| formula | symmetry | system | functional | remark | result | observed |
|---|---|---|---|---|---|---|
| Sr2AlNbO6 | P4/mmm, No. 123 | +0.8% (001) biaxial strain | LDA | - | strain along the (001) plane normal -0.511 % | - |
| H4ScNF4 | I4/mcm, No. 140 | - | PBE0 | - | calculated Eg^dir 8.892 eV | - |
| InTe | P6_3/mmc, No. 194 | - | r²SCAN+rVV10 | without LO-TO splitting | highest-frequency Γ mode without LO–TO splitting 206 cm^-1 | - |
| BiAsSeTe2 | R3m, No. 160 | cell parameters taken from BiSbSeTe2 | PBE+D3(BJ) | - | softest optical mode frequency at q = 0 (negative if unstable) 38.24 cm^-1 | - |
| Fe2Ni | Fm-3m, No. 225 | - | MACE-MPA-0 (machine-learned potential) | - | bulk modulus K 119 GPa | Fe2Ni (alloy, Fm-3m): bulk modulus 101.6 GPa (298 K, adiabatic) |
| TiVO3 | R-3, No. 148 | +1% (11-20) biaxial strain | PBE | - | magnetization M 0.0 μB/atom | - |
| Cr3MoO12 | I4mm, No. 107 | - | PBEsol | - | enthalpy of formation -1.6 eV per atom | - |
| Sr2TiMnO6 | P4/mmm, No. 123 | -1.6% (001) biaxial strain | PBE | not the ground state | magnetization M 0.3 μB/atom | - |